Relaxed structures from a DFT study of interstitial Ti in Al2O3 (R-3c)

They can include metastable forms and reference structures, such as a clean host or a free molecule. Learned potentials proposed many of the starting structures, and made any amorphous part.

A periodic cell (Al32O48Ti, charge -2, atomic moments summing to 1.5 μB), relaxed in r2SCAN with forces of up to 0.36 eV/Å left:
81
Lattice="-4.7595 -8.2436 0 -9.5189 0 0 -4.7595 -2.7479 -8.6638" pbc="T T T"
Al -9.528 -8.264 -8.473
Al -7.101 -4.141 -8.453
Al -14.306 -8.277 -8.277
Al -11.856 -4.074 -8.345
O -8.756 -6.791 -7.666
O -6.369 -2.63 -7.657
O -13.349 -9.63 -7.587
O -8.608 -9.628 -7.611
O -11.147 -8.355 -7.585
O -13.542 -6.75 -7.609
O -10.929 -5.552 -7.645
O -6.206 -5.483 -7.574
O -13.532 -4.219 -7.576
O -8.764 -4.233 -7.642
O -11.148 -2.613 -7.59
O -15.94 -8.43 -7.517
Al -11.899 -6.862 -6.759
Al -7.112 -6.91 -6.783
Al -4.759 -2.755 -6.765
Al -9.488 -2.762 -6.643
Al -9.489 -5.514 -6.531
Al -16.634 -9.664 -6.25
Al -11.864 -9.594 -6.314
Al -14.301 -5.492 -6.308
O -10.423 -4.089 -5.66
O -7.953 -2.71 -5.604
O -7.851 -8.19 -5.474
O -15.151 -6.933 -5.452
O -10.44 -6.932 -5.457
O -7.759 -5.696 -5.547
O -12.652 -5.633 -5.466
O -14.998 -9.776 -5.413
O -10.243 -9.746 -5.449
O -12.626 -8.143 -5.446
O -5.506 -4.015 -5.432
O -12.849 -2.762 -5.445
Al -14.263 -8.336 -4.587
Al -9.474 -8.32 -4.602
Al -11.929 -4.115 -4.612
Al -7.23 -4.08 -4.646
Ti -9.425 -5.399 -4.262
Al -11.952 -6.905 -4.112
Al -7.061 -6.907 -4.133
Al -4.809 -2.786 -4.117
Al -9.389 -2.902 -3.693
O -8.677 -7.193 -3.357
O -6.186 -8.297 -3.279
O -10.965 -8.224 -3.27
O -13.575 -7.002 -3.272
O -11.363 -5.389 -3.288
O -6.379 -5.431 -3.281
O -3.908 -4.125 -3.267
O -11.247 -2.876 -3.261
O -4.043 -1.34 -3.288
O -6.43 -2.827 -3.238
O -8.722 -1.223 -3.24
Al -4.794 -5.515 -2.441
Al -2.401 -1.386 -2.445
Al -7.072 -1.329 -2.34
O -9.022 -3.459 -2.064
Al -9.474 -8.169 -1.984
Al -9.532 -5.228 -2.012
Al -7.217 -4.073 -1.971
Al -14.264 -8.245 -1.943
Al -11.99 -4.143 -1.945
O -7.838 -8.354 -1.127
O -12.614 -8.3 -1.091
O -10.225 -6.758 -1.059
O -5.512 -6.773 -1.11
O -12.88 -5.533 -1.11
O -5.503 -4.247 -1.135
O -3.125 -2.629 -1.119
O -10.43 -1.377 -1.102
O -5.575 -1.272 -1.115
O -8.037 -5.465 -0.949
O -7.572 -2.481 -0.909
O -10.579 -4.363 -0.784
Al -9.427 -2.791 -0.403
Al -4.787 -2.73 -0.385
Al -7.142 -6.891 -0.256
Al -11.895 -6.854 -0.246

A periodic cell (Al32O48Ti, charge -1, atomic moments summing to 0.8 μB), relaxed in r2SCAN with forces of up to 0.64 eV/Å left:
81
Lattice="-4.7595 -8.2436 0 -9.5189 0 0 -4.7595 -2.7479 -8.6638" pbc="T T T"
Al -9.527 -8.268 -8.47
Al -11.87 -4.074 -8.354
Al -7.1 -4.145 -8.448
Al -14.303 -8.276 -8.259
O -8.758 -6.793 -7.668
O -13.347 -9.633 -7.582
O -8.603 -9.627 -7.607
O -11.152 -8.357 -7.589
O -13.543 -6.75 -7.61
O -10.942 -5.545 -7.645
O -6.219 -5.484 -7.564
O -13.537 -4.22 -7.575
O -8.773 -4.238 -7.641
O -11.145 -2.627 -7.576
O -6.379 -2.633 -7.647
O -15.937 -8.432 -7.512
Al -11.905 -6.866 -6.765
Al -7.115 -6.907 -6.787
Al -4.759 -2.755 -6.769
Al -9.488 -2.765 -6.664
Al -9.506 -5.539 -6.542
Al -11.868 -9.6 -6.307
Al -14.298 -5.488 -6.321
Al -16.632 -9.662 -6.246
O -10.378 -4.105 -5.608
O -7.979 -2.71 -5.564
O -7.848 -8.179 -5.463
O -10.43 -6.922 -5.46
O -7.796 -5.677 -5.531
O -12.646 -5.629 -5.458
O -14.992 -9.79 -5.396
O -10.245 -9.748 -5.446
O -12.627 -8.139 -5.447
O -15.161 -6.92 -5.446
O -5.498 -4.016 -5.426
O -12.845 -2.757 -5.441
Al -14.261 -8.326 -4.587
Al -9.48 -8.32 -4.608
Al -11.948 -4.109 -4.61
Al -7.19 -4.078 -4.639
Ti -9.41 -5.396 -4.243
Al -11.962 -6.906 -4.118
Al -7.044 -6.928 -4.134
Al -4.802 -2.776 -4.115
Al -9.38 -2.864 -3.768
O -8.69 -7.15 -3.354
O -6.186 -8.297 -3.275
O -10.96 -8.217 -3.276
O -13.581 -6.988 -3.274
O -11.305 -5.392 -3.287
O -6.431 -5.412 -3.27
O -3.896 -4.132 -3.269
O -11.233 -2.887 -3.27
O -4.038 -1.321 -3.286
O -6.435 -2.837 -3.241
O -8.718 -1.216 -3.243
Al -4.808 -5.512 -2.439
Al -2.389 -1.393 -2.442
Al -7.076 -1.325 -2.35
O -9.001 -3.518 -2.147
Al -9.473 -8.184 -1.975
Al -9.555 -5.258 -2.003
Al -14.261 -8.244 -1.937
Al -11.993 -4.133 -1.934
Al -7.196 -4.056 -1.928
O -7.837 -8.354 -1.128
O -12.612 -8.302 -1.089
O -10.225 -6.758 -1.06
O -5.511 -6.769 -1.111
O -12.873 -5.531 -1.115
O -5.5 -4.242 -1.133
O -3.125 -2.623 -1.123
O -10.424 -1.39 -1.11
O -5.592 -1.282 -1.119
O -8.042 -5.472 -0.973
O -7.607 -2.488 -0.92
O -10.564 -4.348 -0.789
Al -9.427 -2.808 -0.437
Al -4.783 -2.724 -0.386
Al -7.142 -6.892 -0.255
Al -11.898 -6.855 -0.243

A periodic cell (Al32O48Ti, charge -1, atomic moments summing to 2.4 μB), relaxed in r2SCAN with forces of up to 0.58 eV/Å left:
81
Lattice="-4.7595 -8.2436 0 -9.5189 0 0 -4.7595 -2.7479 -8.6638" pbc="T T T"
Al -9.531 -8.269 -8.474
Al -7.093 -4.143 -8.453
Al -11.876 -4.082 -8.365
Al -14.304 -8.27 -8.242
O -8.753 -6.794 -7.686
O -10.942 -5.552 -7.667
O -8.771 -4.228 -7.668
O -6.368 -2.629 -7.657
O -13.347 -9.626 -7.588
O -8.604 -9.62 -7.597
O -11.154 -8.349 -7.593
O -13.533 -6.75 -7.601
O -6.205 -5.483 -7.576
O -13.526 -4.22 -7.562
O -11.153 -2.625 -7.579
O -15.939 -8.429 -7.495
Al -11.894 -6.858 -6.758
Al -7.111 -6.897 -6.785
Al -4.756 -2.753 -6.766
Al -9.486 -2.761 -6.672
Al -9.487 -5.522 -6.579
Al -11.858 -9.585 -6.314
Al -14.291 -5.48 -6.314
Al -16.635 -9.651 -6.232
O -10.377 -4.119 -5.654
O -7.817 -5.667 -5.581
O -7.966 -2.692 -5.601
O -10.401 -6.887 -5.464
O -14.99 -9.787 -5.394
O -10.24 -9.735 -5.446
O -7.854 -8.163 -5.431
O -12.615 -8.126 -5.443
O -15.163 -6.906 -5.441
O -12.628 -5.623 -5.431
O -5.501 -4.01 -5.429
O -12.841 -2.75 -5.432
Al -7.218 -4.061 -4.671
Al -14.262 -8.315 -4.585
Al -9.489 -8.304 -4.591
Al -11.918 -4.096 -4.612
Ti -9.403 -5.358 -4.244
Al -11.952 -6.894 -4.098
Al -7.068 -6.903 -4.118
Al -4.8 -2.778 -4.115
Al -9.372 -2.862 -3.764
O -6.188 -8.287 -3.273
O -10.96 -8.217 -3.279
O -8.707 -7.107 -3.282
O -13.574 -6.991 -3.268
O -6.418 -5.409 -3.272
O -3.88 -4.136 -3.269
O -11.228 -2.885 -3.274
O -4.037 -1.308 -3.281
O -11.266 -5.403 -3.208
O -6.428 -2.832 -3.241
O -8.721 -1.221 -3.237
Al -4.804 -5.513 -2.44
Al -2.384 -1.391 -2.447
Al -7.08 -1.332 -2.356
O -9.015 -3.601 -2.164
Al -9.474 -8.208 -1.961
Al -9.608 -5.336 -1.994
Al -7.206 -4.081 -1.957
Al -14.263 -8.247 -1.933
Al -11.997 -4.135 -1.925
O -7.833 -8.366 -1.124
O -12.616 -8.307 -1.088
O -5.512 -6.773 -1.111
O -12.878 -5.537 -1.109
O -5.508 -4.248 -1.142
O -3.125 -2.627 -1.131
O -10.418 -1.405 -1.119
O -5.607 -1.296 -1.119
O -10.24 -6.785 -1.048
O -8.06 -5.5 -0.996
O -7.643 -2.496 -0.941
O -10.569 -4.367 -0.773
Al -9.435 -2.832 -0.442
Al -4.786 -2.735 -0.402
Al -7.145 -6.897 -0.259
Al -11.909 -6.864 -0.226

A periodic cell (Al32O48Ti, charge -4), relaxed in r2SCAN with forces of up to 0.40 eV/Å left:
81
Lattice="-4.7595 -8.2436 0 -9.5189 0 0 -4.7595 -2.7479 -8.6638" pbc="T T T"
Al -9.493 -8.229 -8.364
Al -7.101 -4.134 -8.387
Al -11.804 -3.895 -8.317
Al -14.363 -8.306 -8.188
O -16.303 -10.369 -8.076
O -11.062 -5.732 -7.814
O -13.565 -6.78 -7.558
O -13.51 -4.208 -7.593
O -8.727 -4.19 -7.631
O -6.377 -2.645 -7.572
O -13.332 -9.651 -7.497
O -11.188 -8.379 -7.543
O -15.953 -8.106 -7.473
O -8.823 -6.682 -7.549
O -6.198 -5.441 -7.492
O -8.845 -9.485 -7.351
Al -11.925 -6.916 -6.725
O -10.923 -3.721 -6.743
Al -4.744 -2.746 -6.689
Al -7.225 -6.767 -6.645
Al -9.798 -5.257 -6.587
Al -16.702 -9.515 -6.511
Al -9.375 -2.814 -6.379
Al -11.82 -9.61 -6.229
Al -14.313 -5.547 -6.226
O -15.088 -9.684 -5.562
O -12.699 -5.708 -5.472
O -12.685 -8.207 -5.394
O -7.877 -8.102 -5.372
O -5.405 -4.041 -5.382
O -12.802 -2.727 -5.429
O -7.815 -2.731 -5.425
O -10.239 -9.802 -5.315
O -10.542 -7.094 -5.331
O -15.169 -6.895 -5.341
O -7.714 -5.595 -5.272
Al -11.622 -4.162 -5.14
Al -14.338 -8.377 -4.59
Al -9.495 -8.34 -4.551
Al -7.023 -4.069 -4.524
Ti -9.659 -5.386 -4.309
Al -11.98 -6.957 -4.094
Al -7.064 -6.869 -4.055
Al -4.606 -2.809 -4.063
Al -9.695 -3.022 -3.772
O -13.624 -7.065 -3.262
O -8.855 -1.383 -3.3
O -10.963 -8.358 -3.21
O -6.241 -8.256 -3.204
O -8.742 -7.017 -3.222
O -6.304 -5.426 -3.182
O -3.822 -4.172 -3.189
O -8.286 -4.107 -3.172
O -6.248 -2.869 -3.179
O -4.016 -1.266 -3.195
O -11.236 -2.618 -3.074
O -11.413 -5.983 -2.71
Al -4.7 -5.525 -2.365
Al -7.179 -1.459 -2.426
Al -2.429 -1.298 -2.288
Al -11.763 -4.146 -2.232
Al -9.429 -5.381 -2.079
Al -14.335 -8.275 -1.958
Al -9.494 -8.254 -1.925
Al -7.019 -4.13 -1.876
O -12.676 -8.405 -1.299
O -7.847 -8.325 -1.057
O -5.491 -6.795 -1.052
O -5.432 -4.272 -1.071
O -7.879 -2.656 -1.134
Al -11.807 -6.838 -0.966
O -9.991 -6.752 -0.986
O -12.899 -5.458 -0.989
O -7.949 -5.454 -0.996
O -10.257 -4.204 -0.96
O -3.087 -2.62 -1.048
O -10.414 -1.347 -0.992
O -5.668 -1.341 -1.023
Al -4.721 -2.777 -0.333
Al -7.122 -6.87 -0.172
Al -9.453 -2.73 -0.193

A periodic cell (Al32O48Ti, charge -3, atomic moments summing to 0.8 μB), relaxed in r2SCAN with forces of up to 0.37 eV/Å left:
81
Lattice="-4.7595 -8.2436 0 -9.5189 0 0 -4.7595 -2.7479 -8.6638" pbc="T T T"
Al -9.53 -8.227 -8.413
Al -7.125 -4.134 -8.408
Al -14.318 -8.28 -8.258
Al -11.829 -4.033 -8.309
O -11.038 -5.86 -7.879
O -15.927 -10.499 -7.764
O -8.802 -4.204 -7.723
O -8.654 -9.573 -7.571
O -13.574 -6.777 -7.565
O -8.793 -6.732 -7.599
O -13.55 -4.228 -7.577
O -6.397 -2.661 -7.564
O -13.341 -9.642 -7.517
O -11.165 -8.422 -7.548
O -15.981 -8.18 -7.549
O -6.221 -5.466 -7.53
Al -11.936 -6.954 -6.713
Al -7.214 -6.786 -6.667
O -11.055 -4.013 -6.693
Al -4.744 -2.741 -6.72
Al -9.799 -5.336 -6.618
Al -9.559 -2.821 -6.61
Al -16.665 -9.541 -6.335
Al -11.868 -9.632 -6.223
Al -14.321 -5.53 -6.237
O -12.716 -5.714 -5.454
O -10.213 -9.768 -5.392
O -15.052 -9.706 -5.428
O -12.667 -8.193 -5.402
O -7.884 -8.12 -5.39
O -10.537 -7.08 -5.358
O -15.164 -6.922 -5.373
O -5.434 -4.02 -5.386
O -12.809 -2.703 -5.437
O -7.916 -2.695 -5.375
O -7.666 -5.614 -5.294
Al -11.675 -4.178 -5.073
Al -14.269 -8.301 -4.552
Al -9.513 -8.314 -4.54
Al -7.089 -4.062 -4.536
Ti -9.605 -5.349 -4.396
Al -11.905 -6.856 -4.055
Al -7.068 -6.861 -4.057
Al -4.652 -2.799 -4.08
Al -9.627 -2.835 -4.027
O -10.965 -8.288 -3.193
O -6.206 -8.237 -3.21
O -13.551 -7.007 -3.227
O -8.749 -7.003 -3.201
O -6.355 -5.399 -3.187
O -3.815 -4.146 -3.22
O -6.312 -2.851 -3.203
O -8.803 -1.281 -3.237
O -4.012 -1.271 -3.216
O -8.454 -4.068 -3.111
O -11.113 -2.72 -3.019
O -11.173 -5.655 -2.898
Al -4.714 -5.502 -2.405
Al -7.152 -1.398 -2.38
Al -2.381 -1.328 -2.341
Al -9.476 -5.486 -2.107
Al -11.854 -4.11 -2.069
Al -14.272 -8.249 -1.909
Al -9.525 -8.245 -1.901
Al -7.087 -4.118 -1.884
O -12.625 -8.329 -1.097
O -7.854 -8.338 -1.077
O -5.484 -6.778 -1.056
O -12.845 -5.454 -1.063
O -5.437 -4.285 -1.135
O -7.873 -2.611 -1.097
O -3.088 -2.643 -1.077
O -5.684 -1.367 -1.052
O -10.138 -6.764 -0.979
O -7.995 -5.485 -0.991
O -10.235 -4.215 -1.012
O -10.419 -1.327 -0.993
Al -4.736 -2.795 -0.371
Al -11.914 -6.788 -0.34
Al -7.124 -6.892 -0.182
Al -9.482 -2.733 -0.218

A periodic cell (Al32O48Ti, charge -1, atomic moments summing to 0.8 μB), relaxed in r2SCAN with forces of up to 0.17 eV/Å left:
81
Lattice="-4.7595 -8.2436 0 -9.5189 0 0 -4.7595 -2.7479 -8.6638" pbc="T T T"
Al -9.512 -8.272 -8.368
Al -14.289 -8.244 -8.413
Al -7.161 -4.155 -8.405
Al -11.899 -4.144 -8.219
O -13.386 -9.645 -7.622
O -15.936 -8.356 -7.562
O -11.191 -8.396 -7.563
O -6.222 -5.532 -7.582
O -6.399 -2.683 -7.57
O -8.6 -9.636 -7.543
O -13.542 -6.798 -7.537
O -8.79 -6.781 -7.526
O -10.976 -5.541 -7.512
O -13.55 -4.262 -7.549
O -8.796 -4.267 -7.533
O -11.23 -2.62 -7.507
Al -11.885 -6.923 -6.678
Al -7.138 -6.881 -6.71
Al -9.604 -2.757 -6.741
Al -4.748 -2.788 -6.656
Al -11.93 -9.699 -6.442
Al -14.238 -5.582 -6.257
Al -16.719 -9.614 -6.2
Al -9.522 -5.508 -6.214
O -5.382 -4.137 -5.493
O -8.325 -2.8 -5.503
O -15.104 -9.722 -5.413
O -10.078 -9.655 -5.44
O -12.675 -8.174 -5.382
O -7.844 -8.092 -5.386
O -15.204 -6.88 -5.39
O -10.439 -6.898 -5.372
O -12.615 -5.672 -5.379
O -7.858 -5.595 -5.395
O -10.345 -4.073 -5.389
O -12.819 -2.783 -5.368
Al -7.076 -4.051 -4.735
Al -14.367 -8.278 -4.547
Al -9.446 -8.223 -4.524
Al -11.953 -4.159 -4.528
Ti -7.107 -1.588 -4.186
Al -7.126 -6.799 -4.054
Al -9.597 -2.821 -4.076
Al -11.895 -6.872 -4.032
Al -4.832 -2.808 -3.994
O -9.027 -1.281 -3.268
O -10.889 -8.183 -3.175
O -6.272 -8.193 -3.208
O -13.542 -7.009 -3.204
O -8.755 -6.942 -3.209
O -11.174 -5.401 -3.2
O -6.376 -5.357 -3.204
O -3.83 -4.185 -3.215
O -8.639 -4.115 -3.182
O -11.221 -2.892 -3.21
O -3.996 -1.232 -3.213
O -5.978 -2.748 -2.593
Al -9.514 -5.479 -2.374
Al -2.376 -1.377 -2.398
Al -4.757 -5.524 -2.346
Al -7.1 -4.088 -1.958
Al -7.007 -1.392 -1.971
Al -14.28 -8.282 -1.927
Al -9.476 -8.215 -1.881
Al -11.911 -4.137 -1.893
O -7.851 -8.365 -1.05
O -5.474 -6.809 -1.054
O -8.054 -5.482 -1.071
O -3.135 -2.652 -1.054
O -10.458 -1.396 -1.06
O -12.655 -8.358 -1.004
O -10.247 -6.745 -1.048
O -12.807 -5.521 -1.042
O -10.258 -4.234 -1.041
O -5.477 -4.34 -0.945
O -7.855 -2.66 -0.941
O -5.627 -1.213 -0.799
Al -7.135 -6.86 -0.305
Al -11.899 -6.872 -0.19
Al -9.532 -2.752 -0.211
Al -4.777 -2.782 -0.217

A periodic cell (Al76O114Ti, charge -2, atomic moments summing to 1.5 μB), relaxed in r2SCAN:
191
Lattice="7.1392 9.6176 4.3319 11.8987 -1.3739 -4.3319 -4.7595 10.9915 -4.3319" pbc="T T T"
O 7.861 8.139 -7.599
O 5.491 9.65 -7.582
O 8.087 10.969 -7.584
Al 7.134 9.609 -6.747
Al 7.148 6.864 -6.263
Al 4.778 11.04 -6.289
Al 9.511 10.985 -6.252
O 8.605 4.159 -5.667
O 6.18 5.512 -5.416
O 4.022 6.771 -5.402
O 8.771 6.768 -5.449
O 1.664 8.382 -5.413
O 6.411 8.351 -5.412
O 11.172 8.369 -5.425
O 3.853 9.639 -5.417
O 8.6 9.604 -5.412
O 1.657 10.899 -5.41
O 6.42 10.883 -5.413
O 11.162 10.881 -5.416
O 8.794 12.466 -5.391
O 10.977 13.738 -5.41
O 8.801 15.006 -5.395
O 4.046 12.457 -5.345
O 6.238 13.768 -5.234
Al 7.112 4.15 -4.596
Al 11.788 4.206 -4.642
Al -0.008 8.247 -4.594
Al 9.519 8.177 -4.585
Al 4.763 8.26 -4.576
Al 2.372 12.37 -4.556
Al 11.889 12.362 -4.57
Al 9.513 16.507 -4.567
Al 7.149 12.359 -4.548
Ti 9.604 2.861 -4.237
Al 11.965 1.387 -4.085
Al 4.732 5.514 -4.085
Al -2.385 9.611 -4.101
Al 2.381 9.624 -4.097
Al 7.153 9.605 -4.103
Al 11.883 9.604 -4.092
Al 9.518 13.754 -4.088
Al 11.905 17.828 -4.093
Al 4.718 13.717 -3.903
Al 9.645 5.344 -3.653
O 8.064 0.007 -3.256
O 10.342 1.052 -3.342
O 7.661 2.871 -3.271
O 0.771 7.003 -3.321
O -1.457 8.265 -3.3
O 3.303 8.254 -3.25
O 0.732 9.528 -3.258
O 5.495 9.504 -3.252
O 10.243 9.521 -3.253
O -1.65 11.095 -3.255
O 12.606 11.094 -3.258
O 15.004 15.24 -3.287
O 12.82 16.471 -3.25
O 12.68 2.838 -3.22
O 5.591 4.148 -3.232
O 3.089 5.391 -3.243
O 7.784 5.39 -3.232
O 12.623 5.428 -3.208
O 5.472 6.994 -3.247
O 10.297 7.034 -3.222
O 8.063 8.238 -3.247
O 12.837 8.26 -3.24
O 3.096 11.082 -3.234
O 7.867 11.095 -3.245
O 5.682 12.34 -3.193
O 0.903 12.357 -3.241
O 10.437 12.371 -3.248
O -1.644 13.619 -3.231
O 7.89 13.621 -3.218
O 12.623 13.626 -3.245
O 5.495 15.245 -3.237
O 10.262 15.227 -3.242
O 8.122 16.515 -3.169
O 10.275 17.755 -3.231
O 3.071 13.567 -3.139
Al 4.719 2.75 -2.404
Al 14.276 2.754 -2.389
Al 2.368 6.878 -2.407
Al 7.126 6.877 -2.402
Al -0.016 10.998 -2.404
Al 4.748 10.961 -2.404
Al 9.519 10.989 -2.414
Al 14.247 10.992 -2.417
Al 2.365 15.127 -2.406
Al 7.161 15.126 -2.408
Al 11.9 15.114 -2.401
Al 9.557 19.249 -2.394
Al -2.377 6.891 -2.327
Al 11.962 6.909 -2.304
Al 9.52 3.01 -1.986
O 10.042 4.785 -2.036
Al 0.02 8.29 -1.984
Al 4.75 16.516 -1.971
Al 4.766 0.012 -1.92
Al 2.352 4.136 -1.91
Al 7.042 4.115 -1.91
Al 11.855 4.17 -1.924
Al 4.754 8.229 -1.929
Al 9.537 8.25 -1.929
Al 14.32 8.274 -1.929
Al 2.354 12.352 -1.901
Al 7.147 12.35 -1.918
Al 11.882 12.375 -1.932
Al -0.006 16.486 -1.923
Al 9.529 16.496 -1.91
O -0.833 6.923 -1.298
O -0.636 3.953 -1.206
O 4.01 1.477 -1.083
O 1.49 2.721 -1.089
O 6.147 2.72 -1.073
O 3.998 4.015 -1.066
O 1.63 5.626 -1.079
O 6.371 5.624 -1.071
O 15.933 5.601 -1.079
O 3.824 6.869 -1.085
O 8.6 6.879 -1.073
O 1.656 8.149 -1.099
O 6.407 8.129 -1.089
O 15.963 8.121 -1.104
O 11.184 8.189 -1.067
O 4.029 9.717 -1.085
O 8.791 9.727 -1.093
O 13.542 9.741 -1.084
O 1.452 10.986 -1.072
O 6.223 10.969 -1.086
O 10.965 11.005 -1.086
O 15.732 10.952 -1.12
O 4.03 12.221 -1.101
O 8.788 12.247 -1.083
O 13.515 12.244 -1.116
O 6.416 13.848 -1.114
O 1.623 13.851 -1.076
O 11.15 13.856 -1.086
O 3.829 15.116 -1.115
O 8.604 15.107 -1.079
O 1.634 16.37 -1.077
O 6.413 16.379 -1.104
O 4.032 17.986 -1.089
O 6.229 19.25 -1.096
O 13.474 6.961 -1.047
O 11.487 5.75 -0.854
O 8.466 3.886 -0.754
Al 9.622 5.46 -0.385
Al 4.756 13.737 -0.355
Al 16.716 9.554 -0.265
Al 2.383 1.355 -0.235
Al 4.737 5.504 -0.231
Al 2.374 9.607 -0.234
Al 7.144 9.6 -0.25
Al 11.887 9.643 -0.241
Al 9.51 13.736 -0.233
Al 2.391 17.852 -0.242
Al 4.742 2.743 0.245
Al 7.159 6.843 0.246
Al 2.346 6.864 0.246
Al 4.762 10.969 0.223
Al 9.516 10.989 0.23
Al 14.233 10.974 0.241
Al 2.373 15.121 0.234
Al 7.143 15.128 0.229
Al 11.947 6.925 0.356
O 5.5 12.458 1.012
O 3.275 13.672 0.967
O 5.472 15.002 1
O 5.478 4.229 1.084
O 3.301 5.506 1.092
O 8.041 5.528 1.139
O 5.486 6.754 1.083
O 10.258 6.788 1.106
O 3.119 8.353 1.066
O 7.869 8.354 1.073
O 12.657 8.396 1.115
O 5.681 9.598 1.061
O 10.434 9.624 1.079
O 3.117 10.88 1.08
O 7.876 10.865 1.054
O 12.587 10.881 1.078
O 10.227 12.475 1.08
O 8.061 13.733 1.062
Al 4.763 8.23 1.917
Al 9.521 8.251 1.923
Al 7.151 12.329 1.905
Al 4.733 13.741 2.135
Al 7.148 9.586 2.387
O 6.225 8.217 3.23
O 8.795 9.499 3.237
O 6.438 11.057 3.179

A periodic cell (Al76O114Ti, charge -1, atomic moments summing to 0.8 μB), relaxed in r2SCAN with forces of up to 0.40 eV/Å left:
191
Lattice="7.1392 9.6176 4.3319 11.8987 -1.3739 -4.3319 -4.7595 10.9915 -4.3319" pbc="T T T"
O 7.868 8.129 -7.588
O 5.495 9.672 -7.583
O 8.086 10.96 -7.583
Al 7.138 9.598 -6.74
Al 7.153 6.861 -6.257
Al 4.779 11.024 -6.282
Al 9.513 10.985 -6.251
O 8.642 4.141 -5.61
O 6.184 5.51 -5.418
O 8.78 6.744 -5.422
O 4.026 6.767 -5.403
O 6.412 8.349 -5.412
O 1.663 8.377 -5.412
O 11.17 8.366 -5.425
O 3.852 9.636 -5.417
O 8.599 9.603 -5.413
O 1.659 10.893 -5.412
O 6.418 10.882 -5.417
O 11.161 10.881 -5.418
O 4.042 12.46 -5.357
O 8.785 12.471 -5.403
O 10.969 13.739 -5.412
O 8.795 15.009 -5.396
O 6.235 13.76 -5.264
Al 7.09 4.153 -4.592
Al 11.839 4.196 -4.627
Al -0.006 8.242 -4.59
Al 9.52 8.19 -4.583
Al 4.763 8.255 -4.575
Al 2.366 12.363 -4.554
Al 11.884 12.363 -4.574
Al 9.518 16.51 -4.565
Al 7.146 12.355 -4.549
Ti 9.612 2.845 -4.248
Al 11.988 1.346 -4.1
Al 4.73 5.51 -4.087
Al -2.382 9.606 -4.1
Al 2.381 9.618 -4.093
Al 7.153 9.603 -4.097
Al 11.883 9.606 -4.094
Al 9.519 13.752 -4.087
Al 11.91 17.831 -4.092
Al 4.718 13.718 -3.888
Al 9.658 5.385 -3.734
O 8.072 0.011 -3.257
O 10.334 1.1 -3.348
O 7.734 2.863 -3.271
O 0.758 6.993 -3.302
O -1.458 8.256 -3.288
O 0.732 9.521 -3.255
O 5.496 9.499 -3.253
O 10.243 9.519 -3.255
O -1.65 11.095 -3.255
O 12.604 11.095 -3.257
O 15.008 15.225 -3.269
O 12.619 2.85 -3.224
O 5.616 4.133 -3.241
O 3.091 5.386 -3.243
O 7.804 5.375 -3.241
O 12.612 5.414 -3.213
O 5.477 6.985 -3.249
O 10.303 7.036 -3.225
O 3.304 8.248 -3.25
O 8.067 8.234 -3.247
O 12.837 8.259 -3.241
O 3.097 11.083 -3.239
O 7.867 11.095 -3.247
O 5.68 12.34 -3.198
O 0.901 12.356 -3.246
O 10.435 12.371 -3.248
O -1.658 13.624 -3.24
O 7.884 13.622 -3.226
O 12.622 13.624 -3.244
O 5.499 15.241 -3.245
O 10.259 15.228 -3.244
O 8.119 16.512 -3.178
O 12.825 16.473 -3.249
O 10.275 17.755 -3.233
O 3.068 13.569 -3.147
Al 4.721 2.744 -2.403
Al 14.257 2.753 -2.395
Al 2.37 6.877 -2.408
Al 7.133 6.87 -2.408
Al -0.014 10.993 -2.406
Al 4.748 10.957 -2.405
Al 9.52 10.988 -2.414
Al 14.238 10.983 -2.425
Al 2.362 15.129 -2.406
Al 7.16 15.126 -2.406
Al 11.899 15.114 -2.405
Al 9.555 19.246 -2.396
Al -2.373 6.886 -2.342
Al 11.959 6.914 -2.313
O 10.064 4.723 -2.124
Al 9.489 2.98 -1.966
Al 0.015 8.281 -1.975
Al 4.748 16.517 -1.981
Al 4.766 0.005 -1.92
Al 2.362 4.131 -1.918
Al 7.039 4.125 -1.901
Al 11.87 4.189 -1.881
Al 4.759 8.226 -1.927
Al 9.538 8.251 -1.928
Al 14.318 8.266 -1.932
Al 7.147 12.347 -1.919
Al 2.351 12.353 -1.902
Al 11.881 12.373 -1.933
Al -0.011 16.483 -1.922
Al 9.529 16.495 -1.909
O -0.664 3.96 -1.19
O -0.856 6.921 -1.246
O 4.016 1.476 -1.084
O 1.484 2.724 -1.086
O 6.158 2.72 -1.079
O 4.007 4.013 -1.073
O 1.637 5.618 -1.08
O 6.371 5.623 -1.076
O 15.933 5.601 -1.078
O 3.824 6.868 -1.085
O 8.608 6.862 -1.087
O 13.459 6.949 -1.055
O 1.653 8.141 -1.093
O 6.414 8.123 -1.091
O 15.96 8.119 -1.102
O 11.185 8.185 -1.068
O 4.028 9.713 -1.086
O 8.792 9.725 -1.092
O 13.545 9.739 -1.085
O 1.451 10.985 -1.075
O 6.222 10.967 -1.087
O 10.968 11.004 -1.085
O 15.738 10.95 -1.125
O 4.027 12.221 -1.104
O 8.788 12.247 -1.084
O 13.524 12.244 -1.107
O 6.415 13.845 -1.114
O 1.622 13.852 -1.077
O 11.154 13.854 -1.084
O 3.829 15.115 -1.118
O 8.602 15.106 -1.079
O 1.632 16.369 -1.073
O 6.41 16.375 -1.1
O 4.032 17.982 -1.084
O 6.23 19.246 -1.09
O 11.446 5.747 -0.867
O 8.477 3.903 -0.763
Al 9.618 5.442 -0.422
Al 4.753 13.737 -0.366
Al 16.711 9.549 -0.267
Al 7.145 9.597 -0.252
Al 2.393 1.346 -0.239
Al 4.736 5.504 -0.229
Al 2.372 9.608 -0.237
Al 11.886 9.639 -0.24
Al 9.511 13.735 -0.237
Al 2.392 17.85 -0.24
Al 4.74 2.745 0.246
Al 7.16 6.842 0.247
Al 2.355 6.869 0.247
Al 4.761 10.963 0.219
Al 9.518 10.986 0.229
Al 14.229 10.965 0.233
Al 2.368 15.119 0.228
Al 7.14 15.124 0.227
Al 11.937 6.92 0.352
O 5.5 12.454 1.01
O 3.269 13.675 0.974
O 5.469 14.996 1.012
O 5.475 4.228 1.083
O 3.288 5.5 1.089
O 8.037 5.524 1.136
O 5.483 6.751 1.083
O 10.258 6.788 1.107
O 3.116 8.352 1.069
O 7.873 8.352 1.072
O 12.657 8.393 1.111
O 5.683 9.598 1.064
O 10.439 9.625 1.081
O 3.116 10.879 1.078
O 7.877 10.863 1.057
O 12.599 10.883 1.079
O 10.228 12.474 1.081
O 8.056 13.731 1.068
Al 4.764 8.229 1.917
Al 9.524 8.248 1.923
Al 7.15 12.328 1.896
Al 4.719 13.714 2.121
Al 7.149 9.584 2.386
O 6.226 8.219 3.235
O 8.795 9.497 3.238
O 6.441 11.063 3.19
